Calculated properties

Calculations on rhombohedral Ba2PbBiO6 (R-3) with r2SCAN+rVV10 yield a V/N of 16.0 Å³ per atom. With r2SCAN+rVV10, we obtain for cubic Li2IrSb (F-43m) a V/N of 14.9 Å³ per atom. With r2SCAN+U, we obtain for LiBa4CrRe2O12 (R-3m) a V/N of 13.0 Å³ per atom. Calculations on Ag3SbS3 (P21/c) with r2SCAN+rVV10 yield a V/N of 21.4 Å³ per atom. In experiments on it, the volume is 21.49 Å³/atom (diffraction). Calculations on triclinic K2Cu3(SeO3)4 (P-1) with r2SCAN+U yield a V/N of 14.7 Å³ per atom. Calculations on rhombohedral AgCu3O2 (R-3m) with r2SCAN+U yield a V/N of 14.1 Å³ per atom. Calculations on orthorhombic ordered Na0.5Li1.5BeF4 (Ima2) with r²SCAN yield a V/N of 9.7 Å³ per atom. With r2SCAN+U, we obtain for cubic Cu2MgO4 (Fd-3m) a V/N of 10.2 Å³ per atom. With r²SCAN, we obtain for tetragonal Ir2FeSn (I4/mmm) a V/N of 15.2 Å³ per atom. With r2SCAN+rVV10, we obtain for Zr3Ag (Fm-3m) a V/N of 20.9 Å³ per atom. Experiment gives Zr3Ag (P4/mmm) a volume of 20.78 Å³/atom (diffraction). Calculations on hexagonal TaSn2 (P6222) with r²SCAN yield a V/N of 20.6 Å³ per atom. When TaSn2 (Fddd) is measured, the volume is 22.04 Å³/atom (diffraction). With r²SCAN, we obtain for rhombohedral Mg3BeS4 (R3m) a V/N of 17.3 Å³ per atom.